cubic Cu4AgZr in F-43m, neutral copper-on-zirconium antisite defect (Cu_Zr), supercell size: 24 atoms / GGA-PBEsol / density of states within about 0.4 eV of the Fermi energy 0.476 states/eV per atom
monoclinic NaOH in P21/m, (010) surface, 8.4 Å film / LDA (remark: doubtful: it includes the strain energy of another functional's geometry) / surface formation energy 0.50 J m⁻²
fcc Pd / MEAM (force field) / longitudinal acoustic velocity (polycrystalline average) 4.673 km s⁻¹ / speed of sound (shear waves, polycrystal) 2.035 km s⁻¹ / Θ_D (elastic) 279.3 K; vs measured: longitudinal speed of sound 4.68 km/s (polycrystal), transverse speed of sound 1.958 km/s (298 K, quasi-isotropic), Debye temperature 275 K (fcc, 298 K, calorimetric)
trigonal Pd3P2S8 in P-3m1, nanosheet, 1-layer / LDA / electron effective mass 1.71 m0
tetragonal AlPO4 in I-4, silicon at the aluminum position (Si_Al), biaxial ε_∥ = -1.5% on (001), 20% Si / GGA-PBEsol / calculated largest spacing between adjacent energy levels near the Fermi level 5.544 eV / calculated gap between the highest occupied and lowest unoccupied levels 0.000 eV; vs measured: undoped AlPO4 (phase not stated): optical gap 8.1 eV
L12 AgAu3(111) slab in Pm-3m, film 9.4 angstroms in thickness / optB86b-vdW (remark: doubtful) / density of states within about 0.2 eV of the Fermi energy 0.263 states/eV per atom
Sn2GeSi in P3m1 / GGA-PBEsol / ΔH_f 0.18 eV per atom
tetragonal NiFe2Ir in P4/mmm / GGA-PBEsol / calculated electronic band gap 0.00 eV
3C-SiC in F-43m, (110) surface, 13.9 Å film, hydrogen-capped / HSE06@PBE / calculated electronic band gap 2.62 eV; vs measured: bulk SiC (β (cubic, diamond-type), F-43m): band gap 2.2 eV
LaYO3 in P-3m1, (11-20) surface, 5.6 Å film / r²SCAN (remark: doubtful: the cell's symmetry or starting geometry may have kept it from a lower structure) / calculated electronic band gap 2.82 eV
LiPd2Sn in Fm-3m, neutral Pd vacancy, 32-atom cell, from the pure elements / GGA-PBEsol / defect formation energy 0.94 eV
rhombohedral GaYO3 in R3c / r²SCAN / reciprocal of the direction-averaged inverse hole effective mass 2.213 m0 / VRH shear modulus G 76.86 GPa / aggregate Young's modulus Y (VRH) 197.4 GPa / ω_max(Γ) of the simulation cell 699.6 1/cm / mixing energy relative to Y2O3 and Ga2O3 in the R-3c structure -1.419 meV atom⁻¹ / isotropic Poisson ratio (VRH) 0.284
GaAl5 in C2/m, neutral Al vacancy (site 3 of 3), 36-atom cell, Ga-rich / GGA-PBE (remark: doubtful: it includes the strain energy of another functional's geometry) / defect formation energy 0.48 eV
monoclinic ordered Ge1.5Si1.5N4 in C2, neutral germanium-on-silicon antisite defect (Ge_Si) (site 2 of 2), 28-site supercell, all Δμ = 0 relative to the elemental phases / PBE+rVV10L (remark: doubtful: it includes the strain energy of another functional's geometry) / defect formation energy 2.60 eV
monoclinic ordered Sn0.5Ge0.5S0.5Te0.5(010) slab in Cm, film 8.4 angstroms in thickness / HSE06@PBE / electron affinity (EA) 3.71 eV
SnSi5Ge3C3 in Pm / GGA-PBEsol / atomic volume 16.2 Å3/atom